| Compound | Space group | System | Method | Net moment [μB per atom] | lab value |
|---|---|---|---|---|---|
| V3O7F | Cmmm | - | PBE+U | 0.00 | - |
| tetragonal CaMnSO₂ | P4/mmm | pressurized to 4 GPa | PBE | 0.00 | - |
| tetragonal SrMnPb₂ | P4/nmm | - | HSE06 | 0.00 | - |
| Fe₂AlB₂ MAB phase | - | - | LDA | 0.49 | saturation moment per atom = 0.5 μB (orthorhombic AlFe2B2 type, powder, SQUID magnetometry) |